DFT results

Task: estimate the HSE06 result for ScTiAg$_{2}$ (Pmma, orthorhombic).
Answer: net magnetization 0.41 Bohr magnetons per atom

Q: What does r2SCAN give for Li2AgPS4 (I-42m)?
A: The enthalpy of formation is -0.83 eV atom⁻¹.

Task: estimate the PET-OMAD-S (machine-learned potential) result for Cu$_{2}$HgSiSe$_{4}$ (I$\bar{4}$2m, tetragonal) (biaxially strained by -4.5% in the (001) plane, cell otherwise fixed).
Answer: lowest optical phonon frequency at Γ (imaginary shown as negative) 11.79 cm⁻¹

Task: estimate the LDA result for Sn$_{3}$Ge$_{8}$C (P3m1, trigonal).
Answer: Debye temperature (elastic) 290.1 K

Q: What does vdW-DF3-opt2 give for Ga$_{3}$AlN$_{4}$ (P3m1, trigonal) (ε$_{biax}$ = +1.2% in the (0001) plane)?
A: The V/N is 11.5 Å3/atom.

Q: What does MACE-MPA-0 (machine-learned potential) give for CeSnO$_{4}$ (P4/mmm, tetragonal)?
A: The V/N is 12.6 Å3/atom.

Q: What does HSE06 give for Ti$_{6}$ReMoNi$_{4}$ (I4/mmm, tetragonal)?
A: The enthalpy of formation is -0.34 eV atom⁻¹.

Task: estimate the EAM (force field) result for Ti2CuAl5 (Cmmm) (remark: without LO-TO splitting).
Answer: highest-frequency Γ mode without LO–TO splitting 301 cm⁻¹

Q: What does HSE06 give for Pd$_{2}$In$_{3}$ (P$\bar{3}$m1, trigonal) (biaxially strained by -2.4% in the (0001) plane, cell otherwise fixed)?
A: The lowest optical phonon frequency at Γ (imaginary shown as negative) is 96.29 cm⁻¹.

Q: What does PBEsol give for WCuNi2 (I-4m2)?
A: The lowest optical phonon frequency at Γ (imaginary shown as negative) is 173.1 cm⁻¹.

Q: What does r2SCAN give for Ti$_{2}$W (P$\bar{3}$m1, trigonal)?
A: The unit cell dimension a is 4.486 Å, the unit-cell parameter c is 2.804 Å, the mass per unit volume is 9.500 g/cm^3 and the nearest-neighbor distance averaged over all atoms is 2.719 Å.

Task: estimate the HSE06 result for ScGaCo$_{2}$ (I4/mmm, tetragonal).
Answer: V/N 12.9 Å3/atom

Q: What does HSE06 give for Li2O (Fm-3m)?
A: The calculated minimum direct band gap is 7.115 eV.

Task: estimate the r2SCAN result for Heusler Co$_{2}$MnGa (+1.5% axial strain in the [111] direction).
Answer: DOS within ~0.2 eV of E$_{F}$ 0.704 states/eV per atom, average electron speed at the Fermi level 2.267 10⁵ m/s, spin polarization near the Fermi level 10.37 %, maximum spin magnetic moment on a single atom 3.029 μB, strain energy per atom 2.941 meV per atom and σ$_{uniaxial}$ (tensile > 0) 5.113 GPa
As measured, unstrained Co2MnGa (L21, Fm-3m) has an ordered moment of 3 μB (for Mn).

Q: What does PET-OMAD-S (machine-learned potential) give for Ca$_{4}$SbTe$_{2}$Cl (I4/mmm, tetragonal)?
A: The V/N is 30.0 Å3/atom.

Task: estimate the r2SCAN result for MgSnZn2Te4 (C2/m).
Answer: average nearest-neighbor distance at the 6-coordinate Mg site 2.999 Å

Q: What does r2SCAN give for Zn2Pb3Te5 (I-4m2) (remark: without LO-TO splitting)?
A: The highest-frequency Γ mode without LO–TO splitting is 168 cm⁻¹.

Q: What does HSE06+D3(BJ) give for ZnSiN2 (R3m) (at 5 GPa)?
A: The calculated minimum direct band gap is 2.226 eV.

Task: estimate the HSE06 result for Cs$_{4}$BiSb$_{3}$N$_{4}$ (Cm, monoclinic) (remark: doubtful: it relaxed to a cell whose proportions differ from the given one's by over 8%).
Answer: calculated bandgap 0.00 eV

Q: What does rVV10 give for δ-gallium monoselenide (+2% axial strain in the [11$\bar{2}$0] direction)?
A: The calculated minimum direct band gap is 0.171 eV.
Experimentally, GaSe (P63mc) has a band gap of 3.5 eV (film, 1 layer, 77 K, scanning tunnelling spectroscopy).

Q: What does PET-OMat-S+D3(BJ) (machine-learned potential) give for burnt lime (remark: without LO-TO splitting)?
A: The highest-frequency Γ mode without LO–TO splitting is 275 cm⁻¹.
Measurements on it find a highest zone-centre phonon of 295 cm⁻¹ (infrared dielectric response).

Task: estimate the TM result for Hf$_{2}$CN (I4$_{1}$/amd, tetragonal).
Answer: DOS within ~0.2 eV of E$_{F}$ 0.212 states/eV per atom

Q: What does WC give for Pt$_{3}$Ag (I4/mmm, tetragonal)?
A: The DOS within ~0.2 eV of E$_{F}$ is 1.313 states/eV per atom and the average electron speed at the Fermi level is 2.771 10⁵ m/s.

Q: What does optB86b-vdW give for SnPS$_{3}$ (R$\bar{3}$, rhombohedral) (under uniaxial strain of -3% in the [11$\bar{2}$0] direction, other dimensions fixed)?
A: The calculated minimum direct band gap is 1.713 eV.